According to r2SCAN+rVV10, SnCoLa3 [Pm-3m] (ε_biax = +0.8% in the (111) plane) has a density of states N(E) averaged over approximately E_F ± 0.2 eV of 0.682 states/eV per atom.

According to DFT (r2SCAN), TlNaTeSe4 [Cm] has an E_f of -0.4 eV atom⁻¹.

At the DFT (PBEsol) level, Pb3Pt4Ti4Si [Pmm2] shows a volume per atom of 19 Å³/atom.

Measurements on unstrained PbSe (Fm-3m) find a zone-centre TO phonon of 44 cm⁻¹ (300 K). According to DFT (LDA), rock salt PbSe (+5.4% [001]/[110] shear strain) (remark: without LO-TO splitting) has an ω_max(Γ) of 54 1/cm.

At the LAK level, Al2GaBSb4 [Amm2] (remark: doubtful: it includes the strain energy of another functional's geometry) shows an E_f of 0.0 eV atom⁻¹.

At the DFT (PBEsol) level, Sr3BaLi4P4 [C2/m] shows a volume per atom of 22 Å³/atom.

According to MACE-MPA-0 (machine-learned potential), NbK3O4 [Imm2] (remark: without LO-TO splitting) has an ω_max(Γ) of 794 1/cm.

According to DFT (r2SCAN), SnPt2AlSr [I-4m2] has a crystal density of 9.588 g/cm3, an average distance from each atom to its closest neighbor of 2.776 Å, a unit-cell parameter a of 4.390 Å, a length of lattice vector c of 11.21 Å and an average nearest-neighbor distance at the 4-coordinate Al site of 2.622 Å.

According to PET-OMat-S (machine-learned potential), SnCdAsSb [R3m] has a lowest q = 0 optical phonon frequency ν_opt (minus sign if imaginary) of 33.70 1/cm.

At the DFT (PBEsol) level, ZnMgSe2 [Cm] shows a volume per atom of 24 Å³/atom.

At the HSE12s+SOC level, ZrTaC2 [Pmmn] shows a density of states N(E) averaged over approximately E_F ± 0.2 eV of 0.220 states/eV per atom.

According to HSE06+D3, α-MgCl2 (+3.6% [1-100]/[11-20] shear strain) (remark: without LO-TO splitting) has an ω_max(Γ) of 354 1/cm.

At the DFT (PBEsol) level, CuHg2BS4 [I-4] shows a bulk modulus of 84 GPa.

At the r2SCAN+D4 level, In2Se2BrI [Cm] shows a volume per atom of 33 Å³/atom.

According to DFT (PBEsol), Sr2AgAl [Fm-3m] has a calculated band gap of 0.0 eV.

In the lab, HfO2 (monoclinic, P21/c) shows a refractive index of 2.01 (film, at 550 nm, spectroscopic ellipsometry). At the G0W0+BSE level, monoclinic HfO2 (+1.12% [001]/[010] shear strain) shows a RI at 589 nm (incl. excitons) of 2.204.

At the r2SCAN+rVV10 level, HfZr2Pt3Sn3 [Amm2] (on the lattice of HfZr2Pt3Zn3) shows a density of states N(E) averaged over approximately E_F ± 0.2 eV of 0.662 states/eV per atom.

At the PET-OMat-S (machine-learned potential) level, Ga7P2As2Sb3 [R3m] (lattice parameters set to In7P2As2Sb3 values) (remark: without LO-TO splitting) shows an ω_max(Γ) of 264 1/cm.

According to DFT (PBEsol), BaBSe3 [P1] has a volume per atom of 28 Å³/atom.

According to DFT (PBEsol), HgCN2 [R-3m] (remark: doubtful) has a mean clamped-ion dielectric constant of 6.971 and an isotropically averaged refractive index n(λ → ∞) of 2.640.

At the DFT (r2SCAN) level, ZnLi2SiSe2S2 [C2] shows a bulk modulus of 44 GPa.

At the PET-OMat-S (machine-learned potential) level, InAl3P2Sb2 [R3m] (+1.5% biaxial strain in the (0001) plane, other dimensions held) shows a lowest q = 0 optical phonon frequency ν_opt (minus sign if imaginary) of 42.63 1/cm.

At the r2SCAN+rVV10 level, Ti3MoAl2 [P4/mmm] (on the lattice of Ti3MoGa2) shows a density of states N(E) averaged over approximately E_F ± 0.2 eV of 0.604 states/eV per atom.

According to r2SCAN+rVV10, TaB2 [Pmmn] has a density of states N(E) averaged over approximately E_F ± 0.2 eV of 0.444 states/eV per atom.